Calculated properties

Calculations on Sr2SnPbSi [Pm] with HSE12s yield a theoretical energy gap of 0.0 eV.

With DFT (r2SCAN), we obtain for ZrAgCu [No. 107] a unit-cell edge length a of 3.398 Å, a c lattice constant of 8.871 Å, a ρ of 8.514 g/cm3 and a mean NN distance of 2.756 Å.

With hybrid DFT (HSE06), we obtain for NbFe$_{4}$Pd [No. 216] a formation enthalpy of -0.1 eV atom⁻¹.

With r²SCAN+rVV10, we obtain for TiZrSeTe$_{3}$ [No. 156] a unit-cell edge length a of 3.786 Å, a c lattice constant of 13.71 Å, a ρ of 5.863 g/cm3 and a mean NN distance of 2.784 Å.

With r²SCAN+rVV10, we obtain for Ni2GeO6 [C2/m] an average electron effective mass of 1.36 m_e.

Calculations on ZrAuCu$_{4}$ [No. 216] with DFT (r2SCAN) yield a formation enthalpy of -0.3 eV atom⁻¹.

With PET-OMat-S (machine-learned potential), we obtain for Be2CuAlTe4 [I-42m] (at 3 GPa) (remark: without LO-TO splitting) a top zone-centre optical mode of 488 cm^-1.

With HISS, we obtain for Pd3ZnO6 [Cmmm] a theoretical E$_{g}$^dir of 1.642 eV.

With DFT (r2SCAN), we obtain for Ca$_{3}$MgSe$_{4}$ [No. 44] an average electron effective mass of 0.29 m_e.

Calculations on Al$_{2}$TeSe [No. 160] with rev-vdW-DF2 yield a formation enthalpy of -0.5 eV atom⁻¹.

As measured, CdSnO3 (phase not stated) has a bulk modulus of 185 GPa. With MACE-MPA-0 (machine-learned potential), we obtain for CdSnO$_{3}$ [No. 161] a B$_{0}$ of 147 GPa.

With DFT (r2SCAN), we obtain for Hf$_{2}$N [No. 141] (in the unit cell of Ti$_{2}$N) a D(E) averaged from about 0.2 eV below to about 0.2 eV above E$_{F}$ of 0.354 states/eV per atom.

Calculations on GaAl$_{6}$P$_{4}$As$_{3}$ [No. 160] ((11$\bar{2}$0) plane strained biaxially by +2%) with r²SCANh yield a theoretical E$_{g}$^dir of 2.354 eV.

With rev-vdW-DF2, we obtain for TiVSi$_{2}$ [No. 71] a formation enthalpy of -0.4 eV atom⁻¹.

Calculations on Ba$_{2}$PtAgN [No. 123] with DFT (r2SCAN) yield a D(E) averaged from about 0.2 eV below to about 0.2 eV above E$_{F}$ of 0.397 states/eV per atom, a Drude plasma energy ħω_p averaged over directions of 3.736 eV, an unscreened plasma energy in the basal plane of 3.236 eV, a Drude plasma energy ħω_p along the c axis of 4.575 eV, a ⟨ρλ⟩ (orientational average) of 22.56 10⁻¹⁶ Ω m² and a resistivity–mean free path product in the basal plane of 29.04 10⁻¹⁶ Ω m².

Calculations on ZrRuCl$_{6}$ [No. 157] with hybrid DFT (HSE06) yield a theoretical E$_{g}$^dir of 3.084 eV.

As measured, unstrained Cu2GeSe3 (Cc) has a volume of 21.48 Å³/atom (293 K, diffraction). With DFT (r2SCAN), we obtain for orthorhombic Cu2GeSe3 [Imm2] (+0.5% biaxial strain in the (010) plane) a mean atomic volume of 22 Å³ per atom.

With HISS, we obtain for Cs2ZnGeCl6 [Fm-3m] a B$_{0}$ of 36 GPa.

With DFT (PBEsol), we obtain for BaAg$_{2}$Br$_{8}$ [No. 97] (ε = +2% along [110], all other strain components zero) a mean NN distance of 2.582 Å, a d$_{min}$(Ag–first shell) of 2.512 Å and a longest Ag bond length in the first coordination shell of 2.522 Å.

Calculations on Sr$_{2}$TaNO$_{3}$ [No. 63] ((010) plane strained biaxially by -2.4%) with DFT (PBEsol) (remark: without LO-TO splitting) yield a top zone-centre optical mode of 998 cm^-1.

With DFT (r2SCAN), we obtain for Mo$_{2}$RhCo [No. 47] (ε = +3.6% along [001], all other strain components zero) a mean NN distance of 2.645 Å, a d$_{min}$(Co–first shell) of 2.666 Å and a longest Co bond length in the first coordination shell of 2.774 Å.

Calculations on MgCdZn$_{5}$Se$_{7}$ [No. 160] with r²SCAN+D3(BJ) yield an orientationally averaged effective hole mass (harmonic average) of 0.457 m_e.

With DFT (PBEsol), we obtain for LaRh$_{2}$AsP [No. 107] a mean atomic volume of 18 Å³ per atom.

Calculations on MgCu$_{2}$GeTe$_{3}$Se [No. 8] with DFT (r2SCAN) yield a mean atomic volume of 27 Å³ per atom.

With DFT (PBEsol), we obtain for SrPt$_{6}$B$_{2}$ [No. 191] (remark: without LO-TO splitting) a top zone-centre optical mode of 647 cm^-1.

With vdW-DF2, we obtain for Mg$_{2}$ZnO$_{3}$ [No. 129] (+1.5% uniaxial deformation along [100]) a theoretical energy gap of 2.1 eV.

With B1WC, we obtain for Sr2TeI2 [P-3m1] a theoretical energy gap of 3.6 eV.

With DFT (PBEsol), we obtain for Co$_{2}$AlSi$_{2}$ [No. 164] ((0001) biaxial strain, ε$_{∥}$ = +3%, ε$_{⊥}$ = 0) (remark: without LO-TO splitting) a top zone-centre optical mode of 421 cm^-1.

Calculations on Cd$_{2}$Zn$_{3}$O$_{5}$ [No. 160] with DFT (r2SCAN) yield a formation enthalpy of -1.4 eV atom⁻¹.

Calculations on Cu$_{2}$CdSiS$_{2}$Te$_{2}$ [No. 42] with DFT (PBEsol) yield a speed of sound (shear waves, polycrystal) of 2.119 km/s and a θ$_{D}$^el of 250.1 K.

Calculations on Ag$_{2}$Cu$_{2}$TiTe$_{4}$ [No. 121] ((001) plane strained biaxially by +0.75%) with hybrid DFT (HSE06) (remark: without LO-TO splitting) yield a top zone-centre optical mode of 276 cm^-1.

Calculations on YIr$_{2}$Zn [No. 160] with PET-OMat-S (machine-learned potential) yield a mean atomic volume of 19 Å³ per atom.